HSE06 hybrid DFT run on TiNb2O7 (Cm) finished: calculated least direct gap = 3.86 eV, calculated band gap with spin-orbit coupling = 3.69 eV, density = 4.33 g/cm³, energy above competing phases = 11 meV/atom [lab value: TiNb2O7 (monoclinic, C2/m): density 4.34 g/cm³]
HSE06+D3 run on monoclinic copper mercury indium telluride (CuHgInTe₃) (Cm) finished: calculated least direct gap = 0.69 eV, calculated band gap with spin-orbit coupling = 0.47 eV, density = 6.94 g/cm³, energy above competing phases = 7 meV/atom
HSE06 hybrid DFT run on rhombohedral strontium aluminum oxide (Sr₃Al₂O₆) (R-3m) finished: calculated least direct gap = 4.95 eV, calculated band gap with spin-orbit coupling = 4.93 eV, density = 4.06 g/cm³, energy above competing phases = 29 meV/atom [lab value: Sr3Al2O6 (Pa-3): band gap 6.3 eV]
HSE06+D3 run on orthorhombic cadmium zinc sulfide (Cd₂ZnS₃) (Imm2) finished: calculated least direct gap = 2.46 eV, calculated band gap with spin-orbit coupling = 2.45 eV, density = 4.73 g/cm³, energy above competing phases = 9 meV/atom
HSE06 hybrid DFT run on orthorhombic lanthanum yttrium telluride (LaYTe₃) (Fddd) finished: calculated least direct gap = 1.44 eV, density = 5.35 g/cm³, energy above competing phases = 49 meV/atom
HSE06 hybrid DFT run on monoclinic Tl₄SiS₄ (Cc) finished: calculated least direct gap = 2.68 eV, calculated band gap with spin-orbit coupling = 2.19 eV [lab value: Tl4SiS4 (phase not stated): band gap 2.2 eV]
r2SCANh run on orthorhombic Mg₂GaPN₄ (Pmn2₁) finished: calculated least direct gap = 3.97 eV, calculated band gap with spin-orbit coupling = 3.97 eV, density = 3.91 g/cm³, energy above competing phases = 35 meV/atom
HSE06 hybrid DFT run on gamma-Ba₄Ta₂O₉ (P6₃/m) finished: calculated least direct gap = 5.67 eV, density = 6.60 g/cm³, energy above competing phases = -32 meV/atom
HSE06 hybrid DFT run on cubic strontium zirconium oxide (Sr₆ZrO₈) (Fm-3m) finished: calculated least direct gap = 5.32 eV, calculated band gap with spin-orbit coupling = 5.29 eV
HSE06 hybrid DFT run on BaSb2F12 (P-1) finished: calculated least direct gap = 7.38 eV, calculated band gap with spin-orbit coupling = 7.39 eV
HSE06 hybrid DFT run on monoclinic FeNbO4 (P2/c) finished: calculated least direct gap = 3.63 eV, density = 5.44 g/cm³, energy above competing phases = 23 meV/atom [lab value: optical gap 2.04 eV (monoclinic, powder, diffuse reflectance)]
HSE06 hybrid DFT run on rhombohedral strontium gallium oxide (Sr₃Ga₂O₆) (R3) finished: calculated least direct gap = 4.53 eV, calculated band gap with spin-orbit coupling = 4.52 eV
HSE06 hybrid DFT run on orthorhombic TeO₂ (P2₁2₁2₁) finished: calculated least direct gap = 4.41 eV, calculated band gap with spin-orbit coupling = 4.13 eV [lab value: TeO2 (alpha-TeO2 (paratellurite), P41212): smallest direct gap 3.79 eV (powder, diffuse reflectance spectroscopy); TeO2 (amorphous): optical gap 3.37 eV]
HSE06 hybrid DFT run on hexagonal strontium tantalum oxide (SrTa₄O₁₁) (P6₃22) finished: calculated least direct gap = 5.23 eV, calculated band gap with spin-orbit coupling = 4.90 eV, density = 7.85 g/cm³, energy above competing phases = -17 meV/atom
HSEsol run on rhombohedral TaGe₃₈Sb₇I₈ (R3) finished: calculated least direct gap = 1.33 eV, calculated band gap with spin-orbit coupling = 1.17 eV, density = 6.31 g/cm³, energy above competing phases = 76 meV/atom
HSE06 hybrid DFT run on rhombohedral BiAl(BO₃)₂ (R-3) finished: calculated least direct gap = 5.79 eV
HSE06 hybrid DFT run on orthorhombic BaIn₂Te₂Se₂ (F222) finished: calculated least direct gap = 2.61 eV
HSE06 hybrid DFT run on tetragonal mercury beryllium selenide (Hg₃BeSe₄) (I-42m) finished: calculated least direct gap = 0.80 eV, calculated band gap with spin-orbit coupling = 0.68 eV
HSE06 hybrid DFT run on defect chalcopyrite MnGa₂S₄ finished: calculated least direct gap = 3.58 eV [lab value: band gap 3.75 eV (single crystal, along c, spectroscopic ellipsometry)]
HSE06 hybrid DFT run on Al2O3 (Cc) finished: calculated least direct gap = 5.82 eV [lab value: Al2O3 (R-3c): band gap 8.8 eV]
r2SCANh run on monoclinic Ga₄SiO₈ (C2/m) finished: calculated least direct gap = 4.46 eV, calculated band gap with spin-orbit coupling = 4.44 eV, density = 5.36 g/cm³, energy above competing phases = 65 meV/atom
HSE06 hybrid DFT run on tetragonal barium titanium oxide (Ba₃TiO₅) (I4/mcm) finished: calculated least direct gap = 4.13 eV
HSE06 hybrid DFT run on minium (Pb₃O₄) finished: calculated least direct gap = 2.23 eV, calculated band gap with spin-orbit coupling = 2.11 eV, density = 8.61 g/cm³, energy above competing phases = -41 meV/atom [lab value: band gap 2.25 eV (red lead), density 9.1 g/cm³ (298 K)]
HSE06 hybrid DFT run on rhombohedral magnesium scandium gallium oxide (MgScGaO₄) (R3m) finished: calculated least direct gap = 5.03 eV, calculated band gap with spin-orbit coupling = 5.01 eV